Crystal & Symmetry & Case & Theory & Result & lab value \\
\hline
AuCuCd2Pb2 & F222 & +3% uniaxial strain along [001] & DFT (PBEsol) & DOS within ~0.2 eV of E$_F$ 0.362 states/eV per atom & - \\
monoclinic AgGaH$_4$O$_4$ & P2/m, monoclinic & at 3 GPa & PBE+D3(BJ) & m$_h$* (harmonic average over directions) 2.250 mₑ & - \\
monoclinic CdMg$_3$O$_6$Zn$_2$ & Cm, monoclinic & - & MACE-MPA-0 (machine-learned potential) & polycrystalline shear modulus in the Voigt-Reuss-Hill approximation 36.38 GPa; E$_{VRH}$ 98.29 GPa & - \\
hexagonal Cu$_3$Ge (copper germanide) & P$\bar{6}$m2, hexagonal & +1.5% biaxial strain in the (0001) plane & DFT (PBEsol) & DOS within ~0.2 eV of E$_F$ 0.289 states/eV per atom; avg. Fermi velocity v$_F$ 9.645 10⁵ m/s; average in-plane stress (σ$_{xx}$ + σ$_{yy}$)/2 (tensile > 0) 2.812 GPa & - \\
rhombohedral ordered In$_{0.5}$Ga$_{0.5}$S & R3m, rhombohedral & - & HSE06@PBE & calculated minimum direct band gap 1.716 eV & - \\
monoclinic CuInTe$_2$ (copper indium telluride) & C2/m, monoclinic & -1% biaxial strain in the (100) plane & MACE-MPA-0 (machine-learned potential) & volume per atom 26 Å^3/atom & unstrained CuInTe2 (I-42d): volume = 29.33 Å³/atom (diffraction) \\
monoclinic ordered CoGe$_{0.5}$Si$_{0.5}$ & P2$_1$, monoclinic & - & RPBE+SOC & DOS within ~0.4 eV of E$_F$ 0.446 states/eV per atom & - \\
hexagonal FeNi$_2$Pt & P$\bar{6}$m2, hexagonal & -2.4% uniaxial strain along [1-100] & MACE-MPA-0 (machine-learned potential) & volume per atom 13 Å^3/atom & - \\